Compound & Symmetry & experimental value & Theory & Remark & Calculated band gap E_g [eV] \\
\hline
Sr2Co2ScN3 & Cmc21, #36 & - & r2SCAN meta-GGA & - & 0.49 \\
Ni4AgZn4Al & P4/m, #83 & - & HSE06 hybrid DFT & - & 0.00 \\
CoTa2O7 & C222, #21 & - & r²SCAN+U+rVV10 & - & 1.61 \\
HfSnF8 & Cmmm, #65 & - & HSE06 hybrid DFT & - & 6.61 \\
BaLa5Ga3 & Amm2, #38 & - & r2SCAN meta-GGA & - & 0.00 \\
Nb2VS4 & P-31m, #162 & - & HSE06 hybrid DFT & - & 0.32 \\
(AsF3)(BF3) & R3 & - & r²SCAN+rVV10 & - & 6.54 \\
K3Ni4Ta3O17 & P3m1, #156 & - & HSE06 hybrid DFT & - & 1.61 \\
CaNb4Pd2 & Cmmm, #65 & - & r2SCAN meta-GGA & - & 0.00 \\
chalcopyrite lithium gallium ditelluride & - & band gap = 2.31 eV (chalcopyrite) & HSE06 hybrid DFT & - & 2.53 \\
BaLaNbVO6 & R-3, #148 & - & HSE06 hybrid DFT & - & 1.63 \\
Li2Fe3N3 & Cm, #8 & - & r2SCAN meta-GGA & - & 0.00 \\
Sm5Fe2Ga & I4/mcm & - & r2SCAN meta-GGA & 4f levels left out & 0.00 \\
Y2Be2ZrO7 & C2/c & - & HSE06 hybrid DFT & - & 4.78 \\
VRu2B & P21/m, #11 & - & r2SCAN meta-GGA & - & 0.00 \\
MnWO3(SeO4) & P21/c, #14 & - & HSE06+D3 & - & 2.16 \\
Ba2NiAs2 & Ccce, #68 & - & r2SCAN meta-GGA & - & 0.00 \\
V3Mn4Ga & Im-3m & - & BEEF-vdW & - & 0.00 \\
elemental sulfur (S) & Pa-3, #205 & S (Fddd): band gap = 2.5 eV & HSE06 hybrid DFT & - & 3.35 \\
Y6CrTe2 & P-62m & - & r2SCAN meta-GGA & - & 0.00 \\
LaVS4 & P-1, #2 & - & r²SCAN+rVV10 & - & 0.00 \\
La2CuTi4O12 & Cmmm, #65 & - & HSE06 hybrid DFT & - & 2.12 \\
MnCuP & R-3m, #166 & - & HSE06 hybrid DFT & - & 1.30 \\
chalcopyrite silver selenogallate & - & band gap = 1.7 eV (optical absorption edge) & r2SCAN meta-GGA & - & 0.84 \\